[r2SCAN, corrected for spin-orbit coupling] half-Heusler yttrium platinum antimonide: computed bandgap energy = 0.25 eV; vs experiment: band gap = 0.16 eV (high-temperature resistivity)
[r2SCAN0] ordered Ba0.6Sr0.4TiO3 (space group C2/m): formation energy per atom = -3.47 eV atom⁻¹